Computed values

Formula, Symmetry, Theory, Formation energy [eV/atom], experimental value
monoclinic cesium sodium antimonide CsNaSb, C2/m, r2SCAN+rVV10, -0.52, -
cubic strontium yttrium oxide Sr3YO4, I-43m, r2SCAN+rVV10, -3.05, -
orthorhombic lithium nickel nitride Li4NiN2, Pmm2, r2SCAN, -0.25, -
orthorhombic SrGe2O5, Pbam, HSE06, -2.08, -
monoclinic gallium titanium oxide Ga2Ti3O7, P21/m, r2SCAN+U, -2.60, -
orthorhombic tin tungstate, -, HSE06, -1.83, SnWO4 (phase not stated): formation enthalpy = -1163 kJ/mol (298 K)
Cs2AuPO4, C2/m, r2SCAN, -1.93, -
cubic Tl2Mg2(SO4)3, P213, HSE06, -1.79, -
Ti5WO13, P-1, r2SCAN, -3.09, -
Cu2OF2, Fddd, HSE06, -1.39, -
orthorhombic copper nickel oxide Cu3NiO6, Cmmm, r2SCAN, -0.64, -
cubic CsCuSeS3, P213, r2SCAN+rVV10, -0.50, -
cubic CeAl intermetallic, Pm-3m, r2SCAN, -0.35, "CeAl (Cmcm): formation enthalpy = -92.01 kJ/mol (powder, 300 K, direct isoperibol calorimetry)"
wurtzite-stannite copper zinc germanium sulfide, Pmn21, HSE06, -0.58, -
rhombohedral Ta2In2CS2, R-3m, vdW-DF3-opt2, -0.73, -
cubic magnesium zinc telluride MgZn7Te8, F-43m, r2SCAN+rVV10, -0.58, -
cubic lithium hydride (LiH), F-43m, r2SCAN, -0.42, "LiH (fcc, Fm-3m): formation enthalpy = -90.5 kJ/mol"
orthorhombic rhenium dioxide, -, PBEsol, -1.58, "formation enthalpy = -445.2 kJ/mol (at 298 K, by a solid-electrolyte electrochemical cell)"
GaGeCN, P3m1, r2SCAN, -0.10, -
cubic Fe2MnGa intermetallic, Fm-3m, OFR2, -0.07, -
triclinic iron fluoride Fe2F5, P-1, r2SCAN+U, -2.53, -
Cs6CdPb8, Pa-3, r2SCAN+rVV10, -0.31, -
hexagonal radium niobium oxide RaNbO3, P63/mmc, r2SCAN, -2.41, -
monoclinic BaB2C8, Cm, HSE06, -0.18, -